Calculated properties

weberite manganese pyroantimonate was studied in r2SCAN+U (remark: the magnetic order is undecided), where its largest site-resolved magnetic moment equals 4.32 μ_B, its magnetisation μ_0M equals 0.00 T and its lowest energy among non-FM spin configurations, referenced to FM equals -7 meV per magnetic atom. Within r2SCAN+U, Fe(SO4)F in C2/c is found to have a largest site-resolved magnetic moment of 4.04 μ_B, a magnetisation μ_0M of 0.00 T and a lowest energy among non-FM spin configurations, referenced to FM of -56 meV per magnetic atom. As measured, it has an ordered moment of 4.32 μB (for Fe, 2 K, neutron powder diffraction). Within r2SCAN+U, RbFeO2 in R-3c is found to have a largest site-resolved magnetic moment of 3.66 μ_B, a magnetisation μ_0M of 0.00 T and a lowest energy among non-FM spin configurations, referenced to FM of -343 meV per magnetic atom. Experimentally, RbFeO2 (Pbca) has an ordered moment of 3.925 μB (for Fe, neutron powder diffraction). full-Heusler Co2TiSn was studied in PBE, where its largest site-resolved magnetic moment equals 1.07 μ_B, its magnetisation μ_0M equals 0.41 T, its unsigned degree of spin polarisation at E_F equals 100 % and its lowest energy among non-FM spin configurations, referenced to FM equals 71 meV per magnetic atom. In experiments on it, the ordered moment is 1.03 μB (for Co, Moment per Co) and the net moment is 0.492 μB/atom (at 5 K, by SQUID magnetometry, on a polycrystal). Within r2SCAN+U, NaLaCrRuO6 in P2_1 is found to have a largest site-resolved magnetic moment of 2.18 μ_B, a magnetisation μ_0M of 0.00 T and a lowest energy among non-FM spin configurations, referenced to FM of -200 meV per magnetic atom. Li2EuO2 in P-3m1 was studied in PBE, where its largest site-resolved magnetic moment equals 6.59 μ_B, its magnetisation μ_0M equals 1.39 T, its unsigned degree of spin polarisation at E_F equals 100 % and its lowest energy among non-FM spin configurations, referenced to FM equals 1 meV per magnetic atom. Within r2SCAN+U, Cs2Li3Mn3O8 in F222 (remark: the magnetic order is undecided) is found to have a largest site-resolved magnetic moment of 3.02 μ_B, a magnetisation μ_0M of 0.07 T and a lowest energy among non-FM spin configurations, referenced to FM of -138 meV per magnetic atom. Cs2CrTe2 in P4_2/mcm was studied in r2SCAN (remark: the magnetic order is undecided), where its largest site-resolved magnetic moment equals 3.74 μ_B, its magnetisation μ_0M equals 0.21 T, its unsigned degree of spin polarisation at E_F equals 100 % and its lowest energy among non-FM spin configurations, referenced to FM equals 2 meV per magnetic atom. CuPt11O16 in I-42m was studied in r2SCAN (remark: the magnetic order is undecided), where its largest site-resolved magnetic moment equals 0.08 μ_B, its magnetisation μ_0M equals 0.01 T, its unsigned degree of spin polarisation at E_F equals 5 % and its lowest energy among non-FM spin configurations, referenced to FM equals 0.0 meV per magnetic atom. Cu2TcO3 in C2/m was studied in r2SCAN+rVV10, where its largest site-resolved magnetic moment equals 1.67 μ_B, its magnetisation μ_0M equals 0.00 T and its lowest energy among non-FM spin configurations, referenced to FM equals -8.8 meV per magnetic atom. La2Ni2O5 in I4/mmm was studied in r2SCAN, where its largest site-resolved magnetic moment equals 1.04 μ_B, its magnetisation μ_0M equals 0.00 T, its unsigned degree of spin polarisation at E_F equals 0.0 % and its lowest energy among non-FM spin configurations, referenced to FM equals -64 meV per magnetic atom. NiPCl8 in F-43m was studied in r2SCAN+rVV10, where its largest site-resolved magnetic moment equals 1.77 μ_B, its magnetisation μ_0M equals 0.00 T and its lowest energy among non-FM spin configurations, referenced to FM equals -16 meV per magnetic atom. Within r2SCAN+U+rVV10, Cs2NaCrCl6 in Fm-3m is found to have a largest site-resolved magnetic moment of 2.74 μ_B, a magnetisation μ_0M of 0.00 T and a lowest energy among non-FM spin configurations, referenced to FM of -1 meV per magnetic atom. Within r2SCAN, MnRuAl in Cmmm is found to have a largest site-resolved magnetic moment of 3.41 μ_B, a magnetisation μ_0M of 0.02 T, an unsigned degree of spin polarisation at E_F of 61 % and a lowest energy among non-FM spin configurations, referenced to FM of -230 meV per magnetic atom. Within r2SCAN, Cs3FeO3 in P-62m is found to have a largest site-resolved magnetic moment of 2.26 μ_B and a magnetisation μ_0M of 0.00 T. Within r2SCAN, VO in Amm2 is found to have a largest site-resolved magnetic moment of 2.01 μ_B, a magnetisation μ_0M of 0.00 T and a lowest energy among non-FM spin configurations, referenced to FM of -478 meV per magnetic atom. Within r2SCAN, Li2EuGeO4 in I-42m is found to have a largest site-resolved magnetic moment of 6.74 μ_B, a magnetisation μ_0M of 0.88 T and a lowest energy among non-FM spin configurations, referenced to FM of 1 meV per magnetic atom. Within r2SCAN+U, nickel orthosilicate olivine is found to have a largest site-resolved magnetic moment of 1.72 μ_B, a magnetisation μ_0M of 0.00 T and a lowest energy among non-FM spin configurations, referenced to FM of -4 meV per magnetic atom. In experiments on it, the ordered moment is 2.03 μB (for Ni, 2 K, neutron powder diffraction). Within PBE, Mg2MnAs2 in Ibam is found to have a largest site-resolved magnetic moment of 2.94 μ_B, a magnetisation μ_0M of 0.00 T, an unsigned degree of spin polarisation at E_F of 0.0 % and a lowest energy among non-FM spin configurations, referenced to FM of -323 meV per magnetic atom. Within r2SCAN, Fe7Pd5 in P4/mmm is found to have a largest site-resolved magnetic moment of 3.58 μ_B, a magnetisation μ_0M of 1.63 T, an unsigned degree of spin polarisation at E_F of 57 % and a lowest energy among non-FM spin configurations, referenced to FM of 27 meV per magnetic atom. Within r2SCAN+U, Cs2Co3F12 in C2/m (remark: the magnetic order is undecided) is found to have a largest site-resolved magnetic moment of 3.03 μ_B, a magnetisation μ_0M of 0.04 T and a lowest energy among non-FM spin configurations, referenced to FM of -5 meV per magnetic atom. Within r2SCAN, Ti3Fe9Si4 in Pm-3m is found to have a largest site-resolved magnetic moment of 2.92 μ_B, a magnetisation μ_0M of 0.26 T, an unsigned degree of spin polarisation at E_F of 100 % and a lowest energy among non-FM spin configurations, referenced to FM of 52 meV per magnetic atom. Within r2SCAN, LiAg2F6 in Pc is found to have a largest site-resolved magnetic moment of 0.41 μ_B, a magnetisation μ_0M of 0.00 T and a lowest energy among non-FM spin configurations, referenced to FM of -2.5 meV per magnetic atom. Within r2SCAN+U, ZnFe5O8 in R3m is found to have a largest site-resolved magnetic moment of 3.97 μ_B, a magnetisation μ_0M of 1.08 T and a lowest energy among non-FM spin configurations, referenced to FM of -111.4 meV per magnetic atom. When Zn0.5Fe2.5O4 (alloy, spinel, Fd-3m) is measured, the saturation moment per atom is 0.829 μB. Within r2SCAN, CoO2 (cobalt dioxide) in Pnnm is found to have a largest site-resolved magnetic moment of 0.55 μ_B, a magnetisation μ_0M of 0.46 T, an unsigned degree of spin polarisation at E_F of 100 % and a lowest energy among non-FM spin configurations, referenced to FM of 40 meV per magnetic atom. Within PBE+U, SrCoF4 in C2/c is found to have a largest site-resolved magnetic moment of 2.58 μ_B, a magnetisation μ_0M of 0.00 T and a lowest energy among non-FM spin configurations, referenced to FM of -2 meV per magnetic atom. Within r2SCAN, RuReO6 in R-3 is found to have a largest site-resolved magnetic moment of 0.99 μ_B, a magnetisation μ_0M of 0.00 T, an unsigned degree of spin polarisation at E_F of 0.0 % and a lowest energy among non-FM spin configurations, referenced to FM of -132 meV per magnetic atom. D03 Ti3Nb was studied in r2SCAN, where its largest site-resolved magnetic moment equals 1.13 μ_B, its magnetisation μ_0M equals 0.00 T and its unsigned degree of spin polarisation at E_F equals 0.0 %. NaMn2F6 in P1 was studied in r2SCAN+U (remark: the magnetic order is undecided), where its largest site-resolved magnetic moment equals 3.87 μ_B, its magnetisation μ_0M equals 0.87 T, its unsigned degree of spin polarisation at E_F equals 100 % and its lowest energy among non-FM spin configurations, referenced to FM equals 4 meV per magnetic atom. Within r2SCAN, Nb5Fe9Be2Ga2 in P-6m2 is found to have a largest site-resolved magnetic moment of 2.44 μ_B, a magnetisation μ_0M of 0.24 T, an unsigned degree of spin polarisation at E_F of 1 % and a lowest energy among non-FM spin configurations, referenced to FM of -31 meV per magnetic atom. Zr5Ga3 in P6_3/mcm was studied in r2SCAN, where its largest site-resolved magnetic moment equals 0.24 μ_B, its magnetisation μ_0M equals 0.09 T, its unsigned degree of spin polarisation at E_F equals 13 % and its lowest energy among non-FM spin configurations, referenced to FM equals 5.2 meV per magnetic atom. SrMn2H6 in I41md was studied in r2SCAN, where its largest site-resolved magnetic moment equals 2.97 μ_B, its magnetisation μ_0M equals 0.92 T, its unsigned degree of spin polarisation at E_F equals 50 % and its lowest energy among non-FM spin configurations, referenced to FM equals 50 meV per magnetic atom.